Ba₂MnFeO₅ (Aem2, #39); PBE+U; largest atomic moment: 3.64 μB; magnetisation: 0.00 T; lead of parallel spins over the best other order: -60 meV per magnetic atom
CuFeInO4 (Cm); r2SCAN+U; density: 6.04 g/cm³; energy above competing phases: 86 meV/atom
Na2Pd2O3 (P-1); DFT-r2SCAN; net moment: 0.00 μB per atom
CsMnFeSe₃ (C222₁, #20); r2SCAN+rVV10; net moment: 0.00 μB per atom
Na₂ZnCl₄ (I-42m, #121); DFT-HSE06; calculated least direct gap: 6.01 eV
RbSbAs (C2/m, #12); r2SCAN+rVV10; energy of formation: -0.43 eV per atom
Lu₂O₃ (Pnma, #62), ISPIN = 1; DFT-HSE06; volume: 13.2 Å³ per atom [measured: Lu2O3 (I213): volume = 14.02 Å³/atom (diffraction)]
MnAlSi (P4/mmm), no spin; DFT-r2SCAN; volume: 11.9 Å³ per atom